Calculated properties

tetragonal Ti$_{2}$AgZn (space group I4/mmm, no. 139)
functional: PBEsol
remark: without LO-TO splitting
highest-frequency Γ mode without LO–TO splitting: 276 1/cm

rhombohedral Ba$_{3}$Lu$_{4}$O$_{9}$ (space group R3, no. 146), [1$\bar{1}$00]–[0001] shear strain: +2.25%
functional: r²SCAN
softest optical mode frequency at q = 0 (negative if unstable): 34.52 1/cm
relative permittivity ε$_{r}$ (electronic contribution, averaged over directions): 4.012
directionally averaged long-wavelength refractive index: 2.003

rhombohedral BaB$_{2}$HfO$_{6}$ (space group R$\bar{3}$, no. 148)
functional: r²SCAN
volume per atom: 13.0 Å3/atom
experiment: BaB2HfO6 (R3c): volume = 13.00 Å³/atom (295 K, diffraction)

CsHSe (space group R3m)
functional: HSE06
calculated minimum direct energy gap: 3.758 eV

tetragonal NaCa$_{2}$AsO (space group P4/mmm, no. 123)
functional: SOGGA
remark: doubtful
relative permittivity ε$_{r}$ (electronic contribution, averaged over directions): 8.630
directionally averaged long-wavelength refractive index: 2.938

cubic Laves phase ZrCo$_{2}$
functional: HISS
calculated E$_{g}$: 0.00 eV

Cd5Hg3S8 (space group P3m1), -1% biaxial strain in the (0001) plane
functional: PBEsol
softest optical mode frequency at q = 0 (negative if unstable): 15.94 1/cm

Sr2GeO4 (space group I4/mmm)
functional: PBEsol
softest optical mode frequency at q = 0 (negative if unstable): 127.1 1/cm
relative permittivity ε$_{r}$ (electronic contribution, averaged over directions): 4.091
directionally averaged long-wavelength refractive index: 2.023
signed birefringence (n$_{ε}$ − n$_{ω}$): -0.004

monoclinic Co$_{2}$Al$_{5}$ (space group C2/m, no. 12)
functional: PBEsol+DMFT
largest long-lived d-shell local moment in the paramagnetic state: 0.095 μ_B
instantaneous d-shell moment (maximum over sites): 1.345 μ_B
quasiparticle mass enhancement: 1.198

monoclinic Sr$_{2}$LaTaO$_{6}$ (space group C2/m, no. 12), lattice parameters set to Ba$_{2}$LaTaO$_{6}$ values
functional: HSE12
calculated E$_{g}$: 5.50 eV

rhombohedral LuAlB$_{2}$O$_{6}$ (space group R$\bar{3}$, no. 148)
functional: r²SCAN
crystal density: 5.583 g/cm3
average nearest-neighbor distance ⟨d$_{NN}$⟩: 1.519 Å
lattice parameter a: 4.678 Å
unit cell dimension c: 15.05 Å
avg. NN distance at the Al site (6 neighbors): 1.912 Å

rhombohedral Pb$_{2}$Zn$_{2}$S$_{3}$Se (space group R$\bar{3}$m, no. 166)
functional: PET-OMAD-S (machine-learned potential)
volume per atom: 20.9 Å3/atom

monoclinic Ca$_{2}$SnGeSe$_{4}$ (space group P2/m, no. 10), (001) plane strained biaxially by -2.25%
functional: LDA
remark: without LO-TO splitting
highest-frequency Γ mode without LO–TO splitting: 241 1/cm

monoclinic V$_{4}$Ni (space group C2/m, no. 12), (001) plane strained biaxially by +1.5%
functional: r²SCAN+rVV10
volume per atom: 12.7 Å3/atom

orthorhombic Ca$_{2}$NiPtGa (space group Imm2, no. 44), at 4.5 GPa
functional: r²SCAN
longest Ca bond length in the first coordination shell: 3.495 Å
change in cell volume: -5.209 %

trigonal NaGaSe$_{2}$ (space group P$\bar{3}$m1, no. 164)
functional: r²SCAN
crystal density: 4.841 g/cm3
average nearest-neighbor distance ⟨d$_{NN}$⟩: 2.707 Å
lattice parameter a: 3.786 Å
unit cell dimension c: 6.924 Å
avg. NN distance at the Ga site (6 neighbors): 2.616 Å

tetragonal BaSn$_{3}$Pd (space group I4mm, no. 107)
functional: PET-OMat-S (machine-learned potential)
ΔH$_{f}$: -0.64 eV/atom

orthorhombic MgLa$_{2}$ (space group Cmcm, no. 63), (001) plane strained biaxially by +0.5%
functional: PBEsol
density of states N(E) averaged over approximately E$_{F}$ ± 0.2 eV: 1.127 states/eV per atom
ΔE vs. the undeformed cell: 0.368 meV atom⁻¹
mean biaxial stress (tension positive): 0.312 GPa

tetragonal MgCdSi$_{2}$As$_{4}$ (space group I$\bar{4}$, no. 82)
functional: HSE06
ΔH$_{f}$: -0.31 eV/atom

tetragonal Mg$_{2}$Zn$_{3}$Te$_{5}$ (space group I$\bar{4}$m2, no. 119), uniaxially strained by -0.75% along [110]
functional: MACE-MPA-0 (machine-learned potential)
volume per atom: 31.7 Å3/atom

CdLaYAl (space group F-43m)
functional: r²SCAN
remark: without LO-TO splitting
highest-frequency Γ mode without LO–TO splitting: 201 1/cm

monoclinic ZnAu$_{2}$GeS$_{2}$Se$_{2}$ (space group C2, no. 5)
functional: PBEsol
Hill shear modulus: 12.84 GPa
Young's modulus E in the Hill approximation: 32.44 GPa
Poisson's ratio (Voigt–Reuss–Hill average): 0.263
longitudinal acoustic velocity (polycrystalline average): 2.401 km/s
v$_{t}$ (polycrystal): 1.362 km/s

orthorhombic RuB$_{2}$ (space group Pmmn, no. 59), [001]–[100] shear strain: +1.5%
functional: HSE06
softest optical mode frequency at q = 0 (negative if unstable): 152.6 1/cm

trigonal BaSrCa$_{2}$O$_{2}$S$_{2}$ (space group P3m1, no. 156)
functional: MACE-MPA-0 (machine-learned potential)
ΔH$_{f}$: -2.38 eV/atom

monoclinic Nb$_{5}$Ti (space group C2/m, no. 12)
functional: r²SCAN
remark: without LO-TO splitting
highest-frequency Γ mode without LO–TO splitting: 197 1/cm

tetragonal TiRu$_{5}$Si$_{4}$ (space group P4/mmm, no. 123)
functional: LDA
density of states N(E) averaged over approximately E$_{F}$ ± 0.2 eV: 0.287 states/eV per atom

Fe2Co3Sn (space group P-3m1)
functional: PBEsol
remark: without LO-TO splitting
highest-frequency Γ mode without LO–TO splitting: 281 1/cm

orthorhombic AgCNS, (001) plane strained biaxially by -3%
functional: PBEsol
static dielectric constant ε$_{0}$: 7.0

Mg2ZnO3 (space group P3m1), at 3 GPa
functional: PBEsol
softest optical mode frequency at q = 0 (negative if unstable): 70.38 1/cm
mean phonon thermal conductivity κ$_{ph}$ at a temperature of 300 K: 31.90 W/m-K
lattice thermal conductivity perpendicular to the c axis at 300 K: 39.80 W/m-K
lattice thermal conductivity parallel to c (300 K): 16.09 W/m-K
average lattice thermal conductivity of the isotopically pure crystal at 300 K: 34.40 W/m-K

tetragonal MoO$_{2}$, [110]–[001] shear strain: +3.6%
functional: vdW-DF
remark: doubtful: the run may have ended in a false, metastable or unconverged electronic or spin state
density of states N(E) averaged over approximately E$_{F}$ ± 0.2 eV: 1.315 states/eV per atom
maximum spin magnetic moment on a single atom: 0.001 μ_B

tetragonal KNaMg$_{2}$As$_{2}$ (space group P4mm, no. 99)
functional: LDA
softest optical mode frequency at q = 0 (negative if unstable): 89.61 1/cm

tetragonal Li$_{2}$GaBS$_{4}$ (space group I$\bar{4}$, no. 82), lattice parameters set to Li$_{2}$ScBS$_{4}$ values
functional: PBEsol
remark: without LO-TO splitting
highest-frequency Γ mode without LO–TO splitting: 583 1/cm